DFT results

Crystal	Space group	Theory	Remark	Volume [Å³ per atom]	measured
Ga₃As₂P	#119	PET-OMAD-S (machine-learned potential)	-	21.8	-
Cd2Hg3ZnTe6	Cm	SevenNet-l3i5 (machine-learned potential)	-	35.5	-
half-Heusler TiNiSi	-	PBE	-	14.5	TiNiSi (Pnma): volume = 13.19 Å³/atom (diffraction)
chalcopyrite cadmium silicon arsenide	#122	PBEsol	-	23.7	-
ordered Sn₀.₇₅Si₀.₂₅O₂	#10	rigid-ion Morse (force field)	-	11.0	-
titanium orthosilicate (TiSiO₄)	#65	PET-OMAD-S (machine-learned potential)	-	9.1	-
SbAs3	R-3m	SevenNet-l3i5 (machine-learned potential)	-	25.2	-
SrZn₅ intermetallic	#191	PBEsol	-	17.7	SrZn5 (Pnma): volume = 19.59 Å³/atom (diffraction)
MoSeTe	#164	rev-vdW-DF2	-	22.9	-
ordered Ga₀.₅Al₀.₅N	#31	PET-MAD-S 1.6 (machine-learned potential)	-	10.9	-
alpha-quartz silica	-	Vashishta (force field)	-	12.6	volume = 12.55 Å³/atom (diffraction)
Sc3TiN4	Pm-3m	SevenNet-0 (machine-learned potential)	-	11.0	-
SrPbHfTiO₆	#47	LDA+U	-	12.6	-
TiWNi₂ intermetallic	#123	PBEsol	-	12.9	-
Cu	Fm-3m	r2SCAN+rVV10	-	11.3	volume = 11.81 Å³/atom (diffraction)
indium monotelluride (InTe)	#160	vdW-DF-cx	-	35.8	InTe (Fm-3m): volume = 29.22 Å³/atom (diffraction)
LiAsSe2	C2/m	PBEsol	-	20.5	LiAsSe2 (Cc): volume = 21.74 Å³/atom (100 K, diffraction)
Co2FeAl	Fm-3m	EAM (force field)	-	12.2	-
Ni₂AuBi intermetallic	#225	PBE	-	16.6	-
CoF3	R-3c	PBE	not the ground state	12.4	volume = 12.09 Å³/atom (diffraction)
titanium dioxide (TiO₂)	#154	PBE	-	20.1	TiO2 (P42/mnm): volume = 10.41 Å³/atom (diffraction)
lead lanthanum niobium oxide Pb₂LaNbO₆	#25	MACE-MPA-0 (machine-learned potential)	-	18.2	-
MgZn₃Si₄O₁₂	#5	PBEsol	-	11.0	-
Cd5HgS6	Cm	PET-MAD-S 1.6+D3(BJ) (machine-learned potential)	-	25.1	-
cesium lead bromide (CsPbBr₃)	#140	PET-OMAD-S (machine-learned potential)	-	39.1	CsPbBr3 (Pnma): volume = 39.66 Å³/atom (293 K, diffraction)
hcp iron	-	PET-OMAD-S (machine-learned potential)	-	9.8	Fe (Im-3m): volume = 11.84 Å³/atom (diffraction)
ordered GaTe₀.₅Se₀.₅	#164	PET-MAD-S 1.6+D3(BJ) (machine-learned potential)	-	27.3	-
ordered Sn₀.₆₂₅Ge₀.₁₂₅Si₀.₂₅	#8	SevenNet-l3i5 (machine-learned potential)	-	29.9	-
copper niobium oxide CuNbO₃	#12	AM05	-	15.2	-
L12 AgAu₃	-	MACE-MPA-0 (machine-learned potential)	-	18.0	-
Nb₄CN₃	#221	PBE	-	10.9	-
zinc-blende Si₀.₅Ge₀.₅	-	LDA	-	20.9	-